Simulation summary

Within HSE, tetragonal CsRbCd2Bi2 (P4mm) is found to have a calculated band gap of 0.0 eV.
rhombohedral Nb2Ru3Sn2 (R3m) was studied in PET-OMAD-S (machine-learned potential), where its ΔEf equals -0.3 eV/atom.
Measurements on SiS2 (I-42d) find a volume of 21.34 Å³/atom (diffraction). CdI2-type silicon disulfide was studied in DFT-LDA, where its atomic volume equals 17 Å^3/atom.
orthorhombic MnFeCo2Si2 (Pmc21) was studied in GGA-PBEsol, where its ΔEf equals -0.5 eV/atom.
cubic Fe2MnNi (Fm-3m) (with the lattice vectors of Fe2MnPt) was studied in MS-PBEl, where its electronic DOS in a window of about ±0.2 eV centered on the Fermi energy equals 1.096 states/eV per atom, its average vF equals 2.653 10⁵ m/s, its spin polarisation near the Fermi level equals -63.84 % and its maximum local spin moment equals 3.191 Bohr magnetons.
Within LDA (VWN), tetragonal Sr2HgGe (P4/mmm) (P4/mmm-ordered, unlike-pair fraction 67%) (remark: doubtful: it includes the strain energy of another functional's geometry) is found to have a relative energy E_rel (reference: Fm-3m ordering) of 41.05 meV atom⁻¹.
Within r²SCAN, monoclinic GaAlN2 (Cm) ((001) plane strained biaxially by -0.8%) is found to have a distance from Al to its farthest first-shell neighbor of 1.903 angstrom and an out-of-plane strain normal to (001) of 0.573 %.
trigonal MgZn3S3Te (P3m1) (+6.75% [0001]/[1-100] shear strain) was studied in HSE, where its calculated band gap equals 1.3 eV.
ScAg5 (C2/m) (+2% biaxial strain in the (010) plane, other dimensions held) was studied in HSEsol, where its electronic DOS in a window of about ±0.2 eV centered on the Fermi energy equals 0.388 states/eV per atom, its strain energy Es equals 8.252 meV atom⁻¹ and its direction-averaged in-plane stress σip (positive for tension) equals 3.626 GPa.
hexagonal Ag3Sn (P63/mmc) ((10-10) plane strained biaxially by -0.8%) was studied in DFT-LDA (remark: doubtful), where its electronic DOS in a window of about ±0.2 eV centered on the Fermi energy equals 0.270 states/eV per atom.
Within GGA-PBEsol, tetragonal CoNi5Cu4 (P4/mmm) (under uniaxial strain of -2.4% in the [100] direction, other dimensions fixed) is found to have a mean NN distance of 2.410 angstrom, a shortest Ni–X distance (X in the first shell) of 2.410 angstrom and a distance from Ni to its farthest first-shell neighbor of 2.492 angstrom.
Within PBEsol0, monoclinic C3H9Br2ITe (C2/c) is found to have a calculated minimum direct energy gap of 3.876 eV.
cubic TiMoMn4 (F-43m) ((001) plane strained biaxially by -1.6%) was studied in r²SCAN, where its calculated band gap equals 0.0 eV.
Within DFT-LDA, triclinic AlIn2Se3 (P1) (+2.4% uniaxial strain parallel to [010]) is found to have a calculated band gap of 0.6 eV.
orthorhombic Ni2AgSn (Amm2) was studied in DFT-LDA, where its electronic DOS in a window of about ±0.2 eV centered on the Fermi energy equals 0.665 states/eV per atom.
Within SevenNet-l3i5 (machine-learned potential), LiNbF6 (R-3) (remark: doubtful) is found to have an elastic constant C44 of 21.34 GPa, an isotropic Poisson ratio (VRH) of 0.230, a longitudinal sound velocity vl (polycrystalline) of 4.296 km s⁻¹, a transverse sound velocity vt of the polycrystalline aggregate of 2.545 km s⁻¹ and a Debye characteristic temperature from elastic data of 333.6 K.
La3B2C2N2 (C2/m) was studied in GGA-PBEsol, where its calculated band gap equals 0.0 eV.
B2 LuZn (Pm-3m) (-2.4% biaxial strain in the (001) plane, other dimensions held) was studied in GGA-PBEsol, where its electronic DOS in a window of about ±0.2 eV centered on the Fermi energy equals 0.883 states/eV per atom, its average vF equals 3.698 10⁵ m/s, its strain energy Es equals 12.92 meV atom⁻¹ and its direction-averaged in-plane stress σip (positive for tension) equals -4.419 GPa.
hexagonal Nb4Zn3 (P6/mmm) was studied in HSE, where its lowest optical-branch frequency at the BZ center (negative for an imaginary mode) equals 142.0 cm⁻¹.
tetragonal Pb2Zn2SeTe3 (P-4m2) (under 1.5 GPa pressure) was studied in HSE, where its calculated band gap equals 0.3 eV.
Within PBEsol+DMFT, V2Zr2S5Se3 (Pm) is found to have a max. long-lived d moment (PM state) of 0.988 Bohr magnetons, a largest instantaneous d-electron local moment of 1.960 Bohr magnetons and a m*/m_band of 1.721.
Within PBEsol+DMFT, cubic manganese hexafluorotitanate (MnTiF6) (Fm-3m) ((111) plane strained biaxially by -0.5%) is found to have a calculated band gap of 4.6 eV.
orthorhombic TiVB2 (Amm2) was studied in TM, where its ΔEf equals -0.9 eV/atom.
orthorhombic Mg4Pd3Cu (Cmmm) was studied in PET-MAD-S 1.6 (machine-learned potential), where its K0 equals 85 GPa.
triclinic C10H7As3 (P-1) was studied in HSE06+D3, where its calculated minimum direct energy gap equals 2.266 eV.
As measured, PdGe (Pnma) has a volume of 15.75 Å³/atom (diffraction). Within optB88-vdW, MnP-type palladium monogermanide (Pnma) is found to have an atomic volume of 17 Å^3/atom.
In the lab, unstrained CuAl2O4 (Fd-3m) shows a volume of 9.33 Å³/atom (diffraction). Within r²SCAN, cubic copper aluminate (CuAl2O4) (Fd-3m) (+0.5% uniaxial strain parallel to [001]) is found to have an atomic volume of 9 Å^3/atom.
Within GGA-PBEsol, orthorhombic Ba2RhPdSn4 (Amm2) ((100) plane strained biaxially by -1.5%) (remark: doubtful: the k-mesh, or the interpolation on it, may be too coarse) is found to have an electronic DOS in a window of about ±0.2 eV centered on the Fermi energy of 0.437 states/eV per atom.
Ba2Sc2Sn2O (I4/mmm) was studied in MACE-MPA-0 (machine-learned potential), where its atomic volume equals 27 Å^3/atom.
Within r²SCAN, rhombohedral Ga5Al3As8 (R3m) (-1% uniaxial strain parallel to [11-20]) is found to have a lattice constant c of 78.68 angstrom, a ρ_calc of 4.710 g/cc, a mean NN distance of 2.447 angstrom, a shortest As–X distance (X in the first shell) of 2.444 angstrom, a distance from As to its farthest first-shell neighbor of 2.459 angstrom and a ⟨ε⊥⟩ of 0.226 %.
Within HSE, rhombohedral AgIn2Bi (R3m) is found to have an electronic DOS in a window of about ±0.2 eV centered on the Fermi energy of 0.296 states/eV per atom and an average vF of 11.44 10⁵ m/s.
tetragonal Au5Cd4 (I4/mmm) was studied in PET-MAD-S 1.6 (machine-learned potential), where its ΔEf equals -0.1 eV/atom.